compound  space group  system  measured  theory  remark  result
SnSi4GeC4  Cm  -  -  optB88-vdW  -  mean atomic volume 13.4 Å3/atom
Ti2TaNbRu4  R-3m  -  -  r2SCAN+rVV10  -  DOS within ~0.4 eV of E_F 1.032 states/eV per atom
SiS2  -  (110) film, about 10 Å thick, with Te for the outermost S  -  LDA  -  electron affinity (EA) 4.06 eV
NaLiSe (110) surface  F-43m  slab thickness = 13.8 Å  -  GGA-PBEsol  doubtful: the cells may differ in a second way, such as a distortion that only some of them made, so their differences needn't come from the stated change  calculated band-gap energy 2.25 eV
ScTaN2O  Cmmm  -  -  GGA-PBE  doubtful  effective mass of electrons 0.40 m_0
HgGeNAs (11-20) surface  P3m1  slab thickness = 3.9 Å  -  GGA-PBE  -  electron affinity (EA) 3.59 eV
Li2TaNbO6  R3  Hg at the Li position (Hg_{Li}) (site 1 of 2), on 1 of 8 sublattice sites  -  GGA-PBE  doubtful  total spin moment m_s of the cell 0.464 μB; largest atomic spin magnetic moment 0.126 μB
Si3C2Ge (100) surface  C2  slab thickness = 5.1 Å  -  LDA  doubtful  workfunction 5.20 eV
orthorhombic platinum monosilicide  -  -  -  WC  -  DOS within ~0.4 eV of E_F 0.235 states/eV per atom
Ir2PtNiSi4  Pm  Zn at the Ir position (Zn_{Ir}) (next to 2 Ir, 2 Ni and 6 Si), on 1 of 8 sublattice sites  -  LDA  doubtful: it includes the strain energy of another functional's geometry  ΔE_sub 1.96 eV
Bi2Sb2STe5  Cm  Mg substituting for Sb (site 1 of 2), 1 in 6  -  PBE+D3(BJ)  -  lattice parameter a 7.334 angstrom; unit-cell edge length b 4.244 angstrom; cell length c 19.72 angstrom; mean distance between the dopant and its 6 nearest neighbours 2.969 angstrom; change in cell volume per atom -1.319 %
ZnFeNiO4  Imma  -  -  GGA-PBE  -  DOS within ~0.4 eV of E_F 0.443 states/eV per atom; largest atomic spin magnetic moment 1.294 μB
lithium hexafluoroarsenate(V)  R-3  Ru at the As position (Ru_{As}), on 1 of 4 sublattice sites  -  GGA-PBE  -  lattice parameter a 5.246 angstrom; cell length c 13.38 angstrom; mean distance between the dopant and its 6 nearest neighbours 1.880 angstrom; change in cell volume per atom 2.528 %
SrNi2As2 (101) surface  I4/mmm  slab thickness = 3.9 Å  bulk SrNi2As2 (I4/mmm): band gap = 0 eV (a metal, no gap)  GGA-PBE  doubtful: the gap is so narrow that the bands may be crossed or inverted  calculated band-gap energy 0.13 eV
Li2PNO2  Cmc21  Sn substituting for P, 1 in 6  -  GGA-PBEsol  -  lattice parameter a 9.184 angstrom; unit-cell edge length b 5.455 angstrom; cell length c 4.833 angstrom; mean distance between the dopant and its 4 nearest neighbours 1.973 angstrom; change in cell volume per atom 5.608 %
B2PN  Cm  -  -  GFN1-xTB (tight binding)  -  Vickers hardness (empirical model) 27.09 GPa; polycrystalline P-wave velocity 12.30 km/s; isotropic aggregate V_S 7.595 km/s; Debye temperature from elastic constants 1204 K